Calculated properties

Formula & Symmetry & Case & Theory & Remark & Result & measured \\
\hline
zinc oxide & F$\bar{4}$3m & +3% biaxial strain in the (111) plane, other dimensions held & PET-OMat-S (machine-learned potential) & - & energy difference ΔE with respect to the unstrained lattice 19.68 meV/atom; average in-plane stress (tensile positive) 7.968 GPa & - \\
Zr$_{2}$TiCrN$_{4}$ & P2/m & - & PBE & - & ρ$_{calc}$ 6.591 g/cm^3; mean nearest-neighbour (NN) spacing 2.172 Å; lattice constant a 5.307 Å; lattice constant b 3.142 Å; c 5.440 Å; β (conventional cell) 110.0 degrees & - \\
Pb$_{2}$SnTiO$_{6}$ & P4/mmm & - & vdW-DF2 & doubtful & orientationally averaged effective hole mass (harmonic average) 0.503 m0 & - \\
B$_{2}$NAs & P$\bar{3}$m1 & on the lattice of B2NP & PBEsol & - & N(E) within ~0.2 eV of E$_{F}$ 0.241 states/eV per atom & - \\
Co$_{3}$Pd & Imm2 & -2% uniaxial strain along [100] & PBEsol & - & longest Pd bond length in the first coordination shell 2.568 Å; average lateral strain 0.575 % & - \\
Sr2ZrTiO6 & I4/m & - & PBE+U & - & V/N 13 Å³ per atom & - \\
BaO2 & I41/amd & - & PBEsol & doubtful & N(E) within ~0.2 eV of E$_{F}$ 1.572 states/eV per atom & - \\
rhombohedral antimony & R$\bar{3}$m & at 3 GPa & PBEsol & - & V/N 28 Å³ per atom & Sb (R-3m) at ambient pressure: volume = 30.21 Å³/atom (299 K, diffraction) \\
Cu2O & Pn-3m & - & r2SCAN & - & elastic stiffness coefficient c$_{44}$ 4.62 GPa; Poisson's ratio (Voigt–Reuss–Hill average) 0.476; polycrystalline longitudinal elastic wave velocity v$_{l}$ 4.662 km s⁻¹; transverse acoustic velocity v$_{T}$ in polycrystalline form 0.988 km s⁻¹; Debye temperature Θ$_{D}$ from the average sound velocity 143.4 K & C44 = 10.9 GPa (cubic), Poisson's ratio = 0.455 (Cu2O type, Hill average from single-crystal elastic constants, ultrasonic pulse), longitudinal speed of sound = 4.5 km/s (single crystal), Debye temperature = 181 K (from elastic constants) \\
NaSr$_{4}$Fe$_{10}$P$_{10}$ & I4/m & - & PBE & - & E$_{form}$ -0.8 eV/atom & - \\
Mo2S3Se & - & sheet & PBEsol & - & calculated smallest valence-to-conduction band gap at the same k-point 1.729 eV & - \\
Au2Bi & P63/mmc & at 0.5 GPa & PBE+D3 & - & V/N 22 Å³ per atom & Au2Bi (Fd-3m) at ambient pressure: volume = 20.87 Å³/atom (diffraction) \\
Li$_{2}$TaNbO$_{6}$ & R3 & at 6 GPa & GLLB-SC & - & calculated energy gap 6.2 eV & - \\
Pb4Fe6O13 & Fmm2 & - & PBE+U & - & calculated E$_{CBM}$ − E$_{VBM}$ over the mesh k-points only (may exceed the true E$_{g}$, taken as 0 if below 0.1 eV) 2.00 eV & - \\
Sr$_{2}$PdO$_{3}$ & Immm & +3.6% biaxial strain in the (001) plane & PET-OMat-S (machine-learned potential) & without LO-TO splitting & ω$_{max}$(Γ) 539 1/cm & - \\
ScCuOTe & Pmm2 & +3% biaxial strain in the (001) plane, other dimensions held & SevenNet-l3i5 (machine-learned potential) & - & energy difference ΔE with respect to the unstrained lattice 21.47 meV/atom; average in-plane stress (tensile positive) 5.710 GPa & - \\
SnSi$_{3}$CGe$_{3}$ & Pm & +3% biaxial strain in the (001) plane, other dimensions held & optB88-vdW & - & N(E) within ~0.2 eV of E$_{F}$ 0.137 states/eV per atom & - \\
Ag2Co2AlGaO6 & Pmm2 & spins ferromagnetic & PBE & - & magnetic moment 0.5 Bohr magnetons per atom & - \\
BaSr2Ti3O9 & P-3m1 & - & r2SCAN & - & calculated smallest valence-to-conduction band gap at the same k-point 2.429 eV & - \\
LuSi$_{2}$NbO$_{8}$ & I$\bar{4}$m2 & - & PBEsol & - & elastic stiffness coefficient c$_{33}$ 482.0 GPa; elastic stiffness coefficient c$_{44}$ 99.63 GPa; Poisson's ratio (Voigt–Reuss–Hill average) 0.297; polycrystalline longitudinal elastic wave velocity v$_{l}$ 7.822 km s⁻¹; transverse acoustic velocity v$_{T}$ in polycrystalline form 4.206 km s⁻¹; Debye temperature Θ$_{D}$ from the average sound velocity 633.9 K & - \\
ferroelectric LiNbO3 & R3c & -1% uniaxial strain along [1-100] & PBEsol & - & static dielectric constant κ 38 & unstrained LiNbO3 (R3c): static permittivity = 28 (single crystal, 298 K, component along modulating field) \\
TiVO$_{4}$ & P$\bar{4}$2$_{1}$m & -3% uniaxial strain along [001] & PBEsol & - & magnetic moment 0.2 Bohr magnetons per atom & - \\
CoAl$_{2}$F$_{9}$ & Cmcm & - & PBE+U & - & largest local magnetic moment (spin contribution) 3.270 Bohr magnetons & - \\
Si2GeO6 & C222 & - & HSE06 & - & calculated smallest valence-to-conduction band gap at the same k-point 6.700 eV & - \\